First-principles data

the (001) AuAg surface in Pmma, orthorhombic (t<sub>film</sub> = 5.0 Å) was studied in DFT-LDA (remark: doubtful: it includes the strain energy of another functional's geometry), where its surface energy per unit area equals 1.1 J/m². Within HSE06 hybrid DFT, TaMo<sub>3</sub>Si<sub>2</sub>Ge<sub>6</sub> in Pm, monoclinic is found to have an electronic density of states near the Fermi level (within about 0.4 eV) of 0.159 states/eV per atom. A V<sub>Mn</sub><sup>×</sup> center in BaMnCO<sub>3</sub>F<sub>2</sub> in P6<sub>3</sub>/m, hexagonal (48 atoms per supercell) was studied in PBE0, where its calculated E<sub>gap</sub> (HOMO-LUMO) equals 0.851 eV, its net spin magnetization integrated over the cell equals 23 μB and its highest spin magnetic moment among all atomic sites equals 4.317 μB. Within r2SCAN+SOC, Sr3RuC4 in C2/m is found to have an electronic density of states near the Fermi level (within about 0.2 eV) of 0.135 states/eV per atom. Ag<sub>3</sub>Sn in Imm2, orthorhombic was studied in DFT-LDA (remark: doubtful: it includes the strain energy of another functional's geometry), where its ΔE<sub>f</sub> equals 0.0 eV per atom. Measurements on Ag3Sn (Pmmn) find a formation enthalpy of -18.8 kJ/mol (extrapolated from measurements at 327 to 427 K, at 298 K, by electromotive force measurements). Hf<sub>2</sub>Ta<sub>2</sub>S<sub>5</sub>Se<sub>3</sub> in P3m1, trigonal was studied in r2SCAN+D3(BJ), where its electronic density of states near the Fermi level (within about 0.4 eV) equals 0.332 states/eV per atom. A two-dimensional crystal of PdSnSe<sub>3</sub> was studied in r2SCAN+D3(BJ) (remark: doubtful: the average over energy may be far from the value at the Fermi level itself, and can even change the other way), where its electronic density of states near the Fermi level (within about 0.4 eV) equals 0.425 states/eV per atom. BaMg<sub>2</sub>P<sub>2</sub>O<sub>8</sub> in R-3, rhombohedral was studied in evGW0@r2SCAN, where its calculated largest eigenvalue gap in the neighborhood of the Fermi level equals 8.682 eV and its calculated E<sub>gap</sub> (HOMO-LUMO) equals 8.682 eV. 1T'-TaTe<sub>2</sub> was studied in vdW-DF-cx, where its electronic density of states near the Fermi level (within about 0.4 eV) equals 0.405 states/eV per atom. Within r2SCAN meta-GGA, the (001) YNiO<sub>3</sub> surface in Pnma, orthorhombic (t<sub>film</sub> = 10.3 Å) is found to have a surface energy per unit area of 1.6 J/m². Within DFT-LDA, an As<sub>Se</sub> center (next to 2 Ac, 3 Rb and 1 Y) in Rb<sub>2</sub>AcYSe<sub>4</sub> in P2/m, monoclinic (1 out of 16) is found to have a net spin magnetization integrated over the cell of 1 μB and a highest spin magnetic moment among all atomic sites of 0.417 μB. the (110) SnGe<sub>2</sub> surface in Imma, orthorhombic (11.9 Å thick hydrogen-passivated film) was studied in r2SCAN meta-GGA, where its γ (relative to bulk and molecular H<sub>2</sub>) equals 0.360 J/m². Cd<sub>4</sub>Te<sub>2</sub>SSe in Cm, monoclinic was studied in PET-OMat-S (machine-learned potential), where its v<sub>t</sub> (polycrystal) equals 1.648 km/s and its elastic Debye temperature θ<sub>D</sub> equals 173.6 K. Within HSE06 hybrid DFT, Pd<sub>2</sub>CuSn in P4/mmm, tetragonal is found to have an electronic density of states near the Fermi level (within about 0.4 eV) of 0.305 states/eV per atom. A V<sub>Si</sub><sup>×</sup> center in alpha-cristobalite SiO<sub>2</sub> in P4<sub>1</sub>2<sub>1</sub>2, tetragonal (24 atoms per supercell) was studied in LAK, where its absorption edge at α = 10 μm⁻¹ equals 1.803 eV, its R at 589 nm equals 13.03 %, its index of refraction at 589 nm equals 1.687, its k (589 nm) equals 0.734, its index of refraction at 193 nm equals 1.476 and its k (193 nm) equals 0.024. CaTl<sub>2</sub>PbBr<sub>6</sub> in R3, rhombohedral was studied in HSE06 hybrid DFT, where its cell volume per atom equals 38 Å^3/atom. the (100) HgC<sub>4</sub>N<sub>2</sub>H<sub>4</sub>Br<sub>2</sub> surface in C2/m, monoclinic (t<sub>film</sub> = 6.0 Å) was studied in r2SCAN meta-GGA, where its ionization potential equals 6.0 eV. the (100) HfZrTi<sub>2</sub>As<sub>2</sub> surface in I4mm, tetragonal (t<sub>film</sub> = 7.5 Å) was studied in HSE06 hybrid DFT, where its electronic density of states near the Fermi level (within about 0.2 eV) equals 0.704 states/eV per atom. An Y<sub>Zr</sub> center in a sheet of ZrPtSSe<sub>3</sub> (1 out of 6) was studied in BLYP (remark: doubtful: it includes the strain energy of another functional's geometry), where its ΔE<sub>sub</sub> equals 0.0 eV. The (111) surface of Rb2WBr6 in Fm-3m (17.9 Å film) was studied in MS-PBEl, where its vacuum work function equals 4.0 eV. the (100) ScFeSi surface in I4/mmm, tetragonal (t<sub>film</sub> = 5.8 Å) was studied in HISS, where its calculated bandgap energy equals 0.0 eV. Within DFT (PBEsol), a V<sub>S</sub><sup>×</sup> center (site 3 of 4) in CdS in R3m, rhombohedral (32 atoms per supercell) is found to have a calculated largest eigenvalue gap in the neighborhood of the Fermi level of 1.436 eV and a calculated E<sub>gap</sub> (HOMO-LUMO) of 1.436 eV. As measured, undoped CdS (greenockite, P63mc) has a band gap of 2.4 eV. An In<sub>Sb</sub><sup>×</sup> center (site 7 of 7) in InGa<sub>6</sub>Sb<sub>7</sub> in P1, triclinic (28 atoms per supercell) was studied in HSE06 hybrid DFT, where its calculated E<sub>gap</sub> (HOMO-LUMO) equals 0.000 eV. Within r2SCAN meta-GGA, S substituting for Se (next to 3 Pd) in PtPd2Te4Se2 in Cm (1 in 6) is found to have a unit-cell parameter a of 12.64 Å, a unit cell dimension b of 3.930 Å, a c lattice constant of 8.848 Å, a mean dopant–neighbour distance over the 3 closest atoms of 2.457 Å and a change in cell volume per atom of -0.038 %. Within DD-r2SCANH, a Cr<sub>Pt</sub> center in HfZrPtSe<sub>6</sub> in Cm, monoclinic (doped with 16.7% chromium) (remark: doubtful: the k-mesh, or the interpolation on it, may be too coarse) is found to have a net spin magnetization integrated over the cell of 2 μB. A film with its surfaces parallel to the (100) planes of HfGe<sub>2</sub>BiO<sub>8</sub> (thickness of about 10 Å, with substitution of the outermost O by Se) was studied in HSE06 hybrid DFT (remark: doubtful), where its vacuum work function equals 6.2 eV. La substituting for Sr in SrPdAgSi2 in I-4m2 (1 in 5) was studied in r2SCAN meta-GGA, where its ΔE<sub>sub</sub> equals -1.0 eV. The (10-10) surface of Ca3Pd2In3Ge in P-62m (6.6 Å film) was studied in HSE12s (remark: doubtful), where its electronic density of states near the Fermi level (within about 0.2 eV) equals 0.463 states/eV per atom. Ga substituting for B in AlB2 in P6/mmm (1 in 48) was studied in r2SCAN+D4, where its electronic density of states near the Fermi level (within about 0.4 eV) equals 0.121 states/eV per atom. the (110) delta-LiAlO<sub>2</sub> surface (t<sub>film</sub> = 6.9 Å) was studied in r2SCAN meta-GGA, where its ionization potential equals 5.7 eV. the (311) fluorite-type PtSn<sub>2</sub> surface (t<sub>film</sub> = 5.8 Å) was studied in HSE06 hybrid DFT (remark: doubtful), where its vacuum work function equals 4.5 eV. Within HSE06 hybrid DFT, the (010) In<sub>4</sub>NP<sub>2</sub>As surface in Cm, monoclinic (t<sub>film</sub> = 6.0 Å) is found to have a conduction band minimum below the vacuum level of 4.2 eV.